Simulation summary

With PBEsol, we obtain for Cs2HgS2 (space group I4/mmm) an enthalpy of formation of -0.90 eV atom⁻¹. Calculations on NiTa (space group P4/mmm) with r²SCAN (remark: without LO-TO splitting) yield a highest phonon wavenumber at q = 0 (without LO–TO splitting) of 226 cm-1. Calculations on CaF6MgRb2 (space group Fm-3m) with HSE06 (remark: doubtful) yield a direction-averaged hole mass m_h (harmonic mean) of 3.458 m₀. Calculations on orthorhombic-II HfO2 (under biaxial strain of -1.2% in the (001) plane) with LDA yield a calculated VBM–CBM gap of 3.14 eV. When unstrained HfO2 (phase not stated) is measured, the band gap is 5.5 eV (approximate). With LDA (VWN), we obtain for Cu2Ni (space group I4/mmm) a density of states within about 0.2 eV of the Fermi energy of 0.671 states/eV per atom and an average v_F of 4.403 10⁵ m/s. Calculations on Cl4KRbRuS2 (space group I-4m2) with r2SCAN+D3(BJ) (remark: without LO-TO splitting) yield a highest phonon wavenumber at q = 0 (without LO–TO splitting) of 460 cm-1. With optB86b-vdW, we obtain for BiO2 (space group C2/c) (+1% axial strain in the [001] direction) a calculated VBM–CBM gap of 1.34 eV. Measurements on unstrained BiO2 (C2/c) find an optical gap of 2.0 eV (at an unstated temperature). Calculations on LaOY3 (space group P4/mmm) with MACE-MPA-0 (machine-learned potential) yield an enthalpy of formation of -1.17 eV atom⁻¹. Calculations on AlC2GaY6 (space group Fm-3m) with r²SCAN yield an ω_max(Γ) of the simulation cell of 511.4 cm-1. With r2SCAN+SOC, we obtain for Mo2Ru3Ag2Rh (space group Amm2) a calculated VBM–CBM gap of 0.00 eV. Calculations on LiS2Sc (space group P3m1) with HSE06 yield an average volume per atom of 19.5 Å3/atom. Calculations on MnZnSn2O6 (space group R3) with PBEsol yield an enthalpy of formation of -1.55 eV atom⁻¹. Calculations on S2TeZn3 (space group P3m1) with WC (remark: doubtful: the gap is so narrow that the bands may be inverted) yield a direction-averaged hole mass m_h (harmonic mean) of 0.202 m₀. Calculations on CGeSi6 (space group R3m) (+2.4% axial strain in the [1-100] direction) with HSEsol yield a strain energy per atom of 5.337 meV atom⁻¹ and a stress along the uniaxial loading direction (positive for tension) of 4.017 GPa. With PET-OMat-S+D3(BJ) (machine-learned potential), we obtain for O4SbSc (space group Cmmm) (-0.8% axial strain in the [010] direction) an average volume per atom of 12.0 Å3/atom. Calculations on CdZr2 (space group I4/mmm) with r2SCAN+SOC (remark: doubtful: it includes the strain energy of another functional's geometry) yield an enthalpy of formation of -0.14 eV atom⁻¹. Calculations on As2CaCu4 (space group R-3m) (shear strain of +4.5% between the [0001] and [1-100] directions) with BEEF-vdW yield a density of states within about 0.2 eV of the Fermi energy of 0.172 states/eV per atom, a strain energy per atom of 1.961 meV atom⁻¹ and a shearing stress (τ) of 0.869 GPa. Calculations on B8 BaO with PBEsol (remark: without LO-TO splitting) yield a highest phonon wavenumber at q = 0 (without LO–TO splitting) of 428 cm-1. Experimentally, BaO (Fm-3m) has a highest zone-centre phonon of 146 cm⁻¹ (infrared TO mode). Calculations on Co2Ga2LaZr (space group P-3m1) with r²SCAN yield a crystallographic density D_x of 7.235 g cm⁻³, a mean nearest-neighbor separation of 2.609 angstrom, a unit-cell edge length a of 4.239 angstrom, a unit-cell edge length c of 7.188 angstrom and an average Ga-site bond length (4 nearest neighbors) of 2.512 angstrom. Calculations on Ge3Se2SiTe2Zr4 (space group Fmm2) with PBEsol yield a bulk modulus K of 97 GPa. Calculations on SrAuSi (space group P63/mmc) with r²SCAN yield a crystallographic density D_x of 7.026 g cm⁻³, a mean nearest-neighbor separation of 2.775 angstrom, a unit-cell edge length a of 4.265 angstrom, a unit-cell edge length c of 9.382 angstrom and an average Sr-site bond length (12 nearest neighbors) of 3.401 angstrom. Calculations on Al4As5Ga4P3 (space group Cm) with GFN1-xTB (tight binding) yield a lowest zone-center optical phonon frequency (negative if imaginary) of 49.24 cm-1. Calculations on AuS2Y (space group R-3m) with r²SCAN yield an average volume per atom of 26.7 Å3/atom. Calculations on Be2CaP2 (space group P-3m1) with PBEsol yield an elastic stiffness coefficient c33 of 175.9 GPa, an elastic stiffness coefficient c44 of 50.96 GPa, a Voigt-Reuss-Hill Poisson ratio ν_VRH of 0.209, a longitudinal acoustic velocity (polycrystalline average) of 8.110 km/s, a transverse wave speed c_T in a polycrystalline solid of 4.917 km/s and a Θ_D (elastic) of 647.4 K.